DFT results

Task: estimate the vdW-DF3-opt2 result for zinc-blende mercuric selenide.
Answer: atomic volume 29.8 Å³/atom
As measured, it has a volume of 28.15 Å³/atom (diffraction).

Task: estimate the r2SCAN+rVV10 result for Pt4Ge3As2Te3(01-12) (space group #146).
Answer: surface energy γ 1.31 J/m²

Q: What does DFT (r2SCAN) give for BiGeTe4 (space group #164)?
A: The ρ_calc is 6.68 g/cm³, the E_compound − E_competing phases is 80 meV/atom and the E_coh is 2.62 eV per atom.

Task: estimate the HSE06+D3 result for Ga8WO12Se2 (space group #6).
Answer: calculated E_g^dir 2.07 eV, ρ_calc 6.78 g/cm³ and E_compound − E_competing phases 40 meV/atom

Task: estimate the DFT (r2SCAN) result for VSO4 (space group #63).
Answer: net spin moment 0.00 μ_B/atom

Q: What does r2SCAN+D4, an upper bound give for BiSeBr (space group Pnma)?
A: The polar well depth is 0.0 meV/atom and the polarization switching barrier is 0.0 meV/atom.

Q: What does r2SCAN+rVV10 give for C17H50Br (space group #1) (remark: the magnetic order is undecided)?
A: The maximum local magnetic moment is 0.24 Bohr magnetons, the magnetization is 0.01 T and the absolute value of the spin polarization at E_F is 72 %.

Q: What does DFT (r2SCAN) give for GaGe2Si4As (space group I-42m)?
A: The bulk elastic modulus is 80 GPa.

Q: What does hybrid DFT (HSE06) give for BeWN2 (space group #160)?
A: The calculated energy band gap is 1.88 eV.

Task: estimate the DFT (r2SCAN) result for the (102) surface of CaLaAg2O4 (space group P4/mmm).
Answer: surface energy γ 0.42 J/m²

Q: What does r2SCAN+rVV10 give for YAgSnSe3 (space group #156)?
A: The calculated energy band gap is 1.17 eV.

Task: estimate the DFT (r2SCAN) result for MgWC2 (space group #166).
Answer: atomic volume 10.8 Å³/atom

Task: estimate the r2SCAN+rVV10 result for MgRhTe (space group #216).
Answer: bulk elastic modulus 106 GPa

Task: estimate the DFT (r2SCAN) result for Ba4ZrN4 (space group #2).
Answer: shear modulus μ 20 GPa and Young's modulus of elasticity 54 GPa

Q: What does DFT (r2SCAN) give for Ag2CdSnTe4 (space group #82) (temperature: 300)?
A: The r2SCAN BTE lattice thermal conductivity along c at room temperature is 1.39 W/(m K).

Q: What does Boltzmann equation in PET-MAD, on a structure that the potential relaxed and DFT didn't give for MgBe3Te4 (space group #215) (temperature: 300)?
A: The proportion of lattice thermal conductivity due to interband phonon tunnelling at room temperature (Boltzmann transport, machine-learned interatomic potential) is 0.91 %, the fractional four-phonon scattering rate Γ_4/Γ_tot of heat-carrying phonons at room temperature from the Boltzmann transport equation (BTE) using an ML interatomic potential is 9.8 %, the phonon mean free path at 50% cumulative lattice thermal conductivity at room temperature (BTE, machine-learning potential) is 109.5 nm, the a-axis lattice thermal conductivity at room temperature (BTE, machine-learned potential) is 21.58 W/(m K), the b-axis lattice thermal conductivity at room temperature (machine-learned interatomic potential, phonon BTE) is 21.58 W/(m K) and the lattice thermal conductivity κ_L in the c direction at room temperature from the phonon BTE with a machine learning interatomic potential is 21.58 W/(m K).

Q: What does DFT (r2SCAN) give for Sr6La3Ga2GeV6O27(11-20) (space group #162)?
A: The surface energy γ is 1.08 J/m².

Q: What does DFT (r2SCAN) give for ScSbO4 (space group #18)?
A: The maximum directional lattice thermal conductivity at room temperature from the Boltzmann transport equation with r2SCAN is 20.29 W/(m K).

Task: estimate the r2SCAN+rVV10 result for MgBi2 (space group #63).
Answer: ρ_calc 8.47 g/cm³, E_compound − E_competing phases 132 meV/atom, E_coh 2.33 eV per atom and N(E_F) 0.33 per eV per atom

Task: estimate the a learned potential, harmonic, on a structure that the potential relaxed and DFT didn't result for KBa6In2O6 (space group #139).
Answer: wavenumber of the lowest-lying q = 0 optical phonon computed with an ML potential (negative for an unstable mode) 28 cm-1, maximum phonon frequency at Γ from a machine-learned interatomic potential (no NAC) 399 cm-1, minimum phonon frequency over cell-doubling q-points with a machine-learned interatomic potential (negative values denote imaginary frequencies) -26 cm-1, most negative phonon frequency (MLIP, 0 if no imaginary modes) -26 cm-1 and highest phonon wavenumber calculated with a machine-learning force field 401 cm-1

Q: What does r2SCAN+U give for the (010) surface of ZnTaMo3O8 (space group P21) (remark: may be polar)?
A: The surface energy γ is 1.59 J/m².

Task: estimate the DFT (r2SCAN) result for K3BaYZrSb4 (space group P1).
Answer: net spin moment 0.00 μ_B/atom

Q: What does derived from Boltzmann transport at a constant relaxation time (r2SCAN's bands fitted to HSE06's, with spin-orbit coupling), and from Boltzmann transport with scattering in proportion to the density of states (r2SCAN's bands fitted to HSE06's, with spin-orbit coupling) give for thallium monotelluride (TlTe) (space group #160)?
A: The undoped Seebeck coefficient at room temperature on which both scattering models agree is 0.0 uV/K.

Task: estimate the DFT (r2SCAN) result for K2TaSbO6 (space group P23).
Answer: formation energy from the elements -2.32 eV per atom

Task: estimate the r2SCAN+rVV10 result for NaPrSeS (space group P4/mmm).
Answer: formation energy from the elements -1.90 eV per atom

Q: What does DFT (r2SCAN) give for Hf2(CN2)N2 (space group #164)?
A: The DOS effective mass of electrons m_de is 1.78 m₀, the m*_DOS,h is 4.11 m₀, the minimum energy separation to the next conduction band for states near the CBM is 1.15 eV, the m*_e along the lightest axis is 0.65 m₀, the effective electron mass m_n* in the direction of largest mass is 3.78 m₀ and the absolute CBM offset between spin channels is 0.00 eV.

Q: What does DFT (r2SCAN) give for CsTi6Ge6Te6 (space group Fmmm)?
A: The formation energy from the elements is -0.70 eV per atom.

Task: estimate the AMSET without the carriers' screening of phonons (r2SCAN's bands fitted to HSE06's, with spin-orbit coupling) result for GeSbTe (space group #156) (temperature: 300, bands: hse06, carriers: electrons, doping: 19).
Answer: S (AMSET, n_e = 10¹⁹ cm⁻³, T = 300 K) -202 uV/K, AMSET-calculated best-axis power factor (PF) at room temperature, maximized over electron concentration 78.3 μW/(cm K²) and AMSET n-type PF_best/PF_worst at room temperature and the optimal doping for the best axis 1.3

Task: estimate the DFT (r2SCAN) result for Zr2NbSe (space group #129).
Answer: ρ_calc 6.87 g/cm³, E_compound − E_competing phases 82 meV/atom, E_coh 5.80 eV per atom and N(E_F) 0.73 per eV per atom

Q: What does hybrid DFT (HSE06) give for Ag2MgSiTe4 (space group #62)?
A: The calculated E_g^dir is 1.34 eV.

Task: estimate the hybrid DFT (HSE06) result for K2WO3(TeO3) (space group P21/m).
Answer: formation energy from the elements -1.74 eV per atom

Task: estimate the r2SCAN+rVV10 result for SnGe2Te3 (space group #156).
Answer: shear modulus μ 26 GPa and Young's modulus of elasticity 62 GPa